| compound | symmetry | system | experiment | theory | remark | result |
|---|---|---|---|---|---|---|
| L12 Cu3Au(1 1 1) | Pm-3m | 6.4 Å film | - | EAM (force field) | - | surface energy 1.32 J/m2 |
| Ga2TeSe | P-3m1 | two-dimensional crystal, 1 layer | GaTe0.5Se0.5 (alloy, monoclinic, C2/m): band gap 1.8 eV (nanostructure, photoluminescence) | hybrid DFT (HSE06) | - | calculated band gap 2.06 eV |
| KAuCl4 | I4/mcm | - | - | PET-OMAD-S+D3(BJ) (machine-learned potential) | without LO-TO splitting | highest zone-center phonon 348 cm-1 |
| CrGeTe2(1 0 0) | Pnnm | 6.8 Å film | - | DFT (LDA) | doubtful: it includes the strain energy of another functional's geometry | surface energy 0.59 J/m2 |
| GeIn3SbSe7 | P3m1 | neutral Ge(In) (site 2 of 3), 36-atom cell, from the pure elements | - | DFT (LDA) | doubtful: it includes the strain energy of another functional's geometry | formation energy 1.21 eV |
| VMnP(1 0 0) | P4/nmm | 3.5 Å film | - | revPBE | doubtful | work function 3.95 eV |
| TiSnS4 | P2/m | two-dimensional crystal, 2 layers | - | DFT-PBEsol | doubtful | work function 6.37 eV |
| zinc-blende BN(1 1 0) | - | 19.1 Å film | BN (hexagonal layered, P63/mmc): smallest direct gap 6.36 eV (film, 300 K, photocurrent excitation spectroscopy) | DFT-PBEsol | - | calculated smallest direct gap 2.938 eV |
| Ni3RhCu2Al2 | Fmm2 | - | - | PET-OMat-S (machine-learned potential) | - | shear modulus (Hill average) 59.34 GPa; Young's modulus (Hill average) 159.0 GPa; highest zone-centre vibration of the computed cell 408.2 cm⁻¹; energy of mixing from Ni2CuAl and Rh2CuAl in the Pmm2 structure 17.68 meV/atom; Poisson's ratio (Hill average) 0.340; longitudinal speed of sound in a polycrystal 5.587 km/s |
| L12 Fe3Pd(1 1 1) | - | 6.5 Å film | - | DFT (r2SCAN) | - | calculated band gap 0.00 eV |
| hcp Ni(0001) | - | 6.0 Å film | - | DFT-PBE | - | density of states within about 0.2 eV of the Fermi level 1.999 states/eV per atom; spin polarisation near the Fermi level -83.42 %; largest spin moment on one atom 0.732 μB |
| Mo2AlN3 | R32 | - | - | DFT-PBEsol | - | volume 9.4 Å³/atom |
| In3GaAl2N6 | Cm | Mg substituting for Al (site 2 of 2), 1 in 6 | - | DFT-PBEsol | - | lattice constant a 12.32 Å; lattice constant b 3.322 Å; lattice constant c 7.970 Å; mean distance from the doped site to its 4 nearest neighbours 2.097 Å; change in volume per atom 1.157 % |
| Si3C2Ge(1 0 0) | Imm2 | 6.4 Å film | - | PET-OMAD-S (machine-learned potential) | - | surface energy 1.67 J/m2 |
| Al2NP | R3m | - | - | DFT (LDA) | - | lattice constant a 3.421 Å; lattice constant c 17.31 Å; density 2.809 g/cm³; mean distance to the nearest neighbour 2.012 Å; mean distance from Al to its nearest neighbour 1.963 Å |
| alpha-ZrSi | Pnma | - | band gap 0 eV (B27, metallic, no gap) | DFT-PBE | - | calculated band gap 0.00 eV |
| Mg3CdZn4O8 | R-3m | - | - | SevenNet-l3i5 (machine-learned potential) | - | volume 10.5 Å³/atom |
| Sr2OS(11-20) | R-3m | 7.8 Å film | - | DFT-PBEsol | - | mean distance to the nearest neighbour 2.481 Å; distance between the film's outermost nuclei 6.817 Å; shortest distance between two atoms 2.346 Å |
| Co6Pd(1 0 0) | C2/m | 8.4 Å film | - | vdW-DF-C09 | - | magnetic moment 1.53 μB/atom |
| VReS4 | P-6m2 | - | - | DFT (LDA) | - | density of states within about 0.4 eV of the Fermi level 0.716 states/eV per atom |
| NbWMo2S8 | Pmm2 | neutral W-on-Mo antisite (site 2 of 2), 24-atom cell | - | rev-vdW-DF2 | - | density of states within about 0.4 eV of the Fermi level 0.301 states/eV per atom |
| InGa2Se2S | - | sheet | - | r2SCAN+rVV10 | - | ionization potential 6.12 eV |
| InGaAlSb3 | Imm2 | (100) surface, 6.6 Å film | - | DFT-PBEsol | - | surface energy 0.56 J/m2 |
| CoFe | - | (110)-cut slab, about 8 Å thick, with Pt for the outermost Fe | - | DFT (r2SCAN) | - | magnetic moment 1.80 μB/atom |